* orthorhombic LiAlH4 in Cmmm, #65: r²SCANh magnetic moment per atom 0.0 μ_B/atom
* tetragonal Y2Ge3N4 in P-4m2, #115: r²SCAN calculated density 5.54 g/cm3, signed distance to the hull of all other phases (positive above) 173 meV/atom, cohesive energy per atom 5.10 eV per atom, DOS at E_F 0.09 per eV per atom
* cubic MgHfIrAl in F-43m, #216: HSE computed minimum vertical gap between the valence and conduction bands 1.95 eV, computed E_gap with SO coupling 1.53 eV
* orthorhombic Cr2SnSe5 in Pca2_1, #29: r²SCAN+rVV10 maximum on-site magnetic moment 2.91 μB, magnetisation μ_0M 0.00 T, energetic preference for ferromagnetism over the lowest-lying alternative ordering -2 meV per magnetic atom
* orthorhombic BaZnTi2N4 in Ama2, #40: r²SCAN+rVV10 computed minimum vertical gap between the valence and conduction bands 2.27 eV
* ZnSb in P63/mmc: r²SCAN+rVV10 calculated density 7.05 g/cm3, cohesive energy per atom 2.14 eV per atom, DOS at E_F 0.367 per eV per atom; vs experiment: ZnSb (orthorhombic, Pbca): density 6.33 g/cm³ (298 K)
* Sc8Ti10N21 in Cm: r²SCAN shear modulus μ 149 GPa, Young's modulus of elasticity 358 GPa
* tetragonal TiAg4 in I4/m, #87: r²SCAN shear modulus μ 43 GPa, Young's modulus of elasticity 114 GPa
* monoclinic CaVSiO5 in P2_1/c, #14: r²SCAN average volume per atom 11 Å³/atom
* BiNiO3 in R3: HSE (remark: the magnetic order is undecided) magnetic moment per atom 0.0 μ_B/atom
* rhombohedral Ti7Ru5Os4Sb4 in R3m, #160: r²SCAN computed minimum vertical gap between the valence and conduction bands 0.47 eV
* rhombohedral Au3SbS3 in R3c, #161: r²SCAN+rVV10 magnetic moment per atom 0.0 μ_B/atom
* HfGeF8 in C2/c: r²SCAN+rVV10 calculated density 5.61 g/cm3, signed distance to the hull of all other phases (positive above) 41 meV/atom, cohesive energy per atom 5.09 eV per atom
* orthorhombic SrMnO2 in Pmmn, #59: r²SCAN bulk elastic modulus 107 GPa
* monoclinic Zr2Mo2Si in C2/m, #12: r²SCAN formation energy per atom -0.4 eV per atom
* FeCo4Pt in P-6: r²SCAN calculated density 11.39 g/cm3, signed distance to the hull of all other phases (positive above) 125 meV/atom, cohesive energy per atom 4.90 eV per atom, DOS at E_F 0.78 per eV per atom
* NiPd2Au in P4/mmm: GGA-PBEsol formation energy per atom 0.0 eV per atom
* trigonal Li7CdMn6S7Br7 in P3, #143: r²SCANh computed VBM–CBM gap 3.8 eV
* orthorhombic GeSb2O7 in Pnma, #62: r²SCAN+rVV10 calculated density 6.05 g/cm3, signed distance to the hull of all other phases (positive above) 48 meV/atom, cohesive energy per atom 4.53 eV per atom
* triclinic Ti3Nb2Mn6Zn in P-1, #2: r²SCAN average volume per atom 15 Å³/atom
* hexagonal CoAs in P6_3/mmc, #194: r²SCAN+rVV10 (remark: the magnetic order is undecided) maximum on-site magnetic moment 0.45 μB, magnetisation μ_0M 0.00 T, modulus of the electron spin polarization P(E_F) 0.00 %, energetic preference for ferromagnetism over the lowest-lying alternative ordering -3 meV per magnetic atom
* trigonal Ni2Pt3 in P-3m1, #164, (0001)-oriented surface: r²SCAN work function 5.1 eV
* KAuO2 in Cmcm: r²SCAN formation energy per atom -0.9 eV per atom
* trigonal Cr5Te8 in P-3m1, #164: r²SCAN maximum on-site magnetic moment 3.36 μB, magnetisation μ_0M 0.50 T, modulus of the electron spin polarization P(E_F) 53 %, energetic preference for ferromagnetism over the lowest-lying alternative ordering 11.1 meV per magnetic atom; vs experiment: CrTe1.6 (alloy, C2/m): saturation moment per atom 0.9231 μB (saturation magnetization)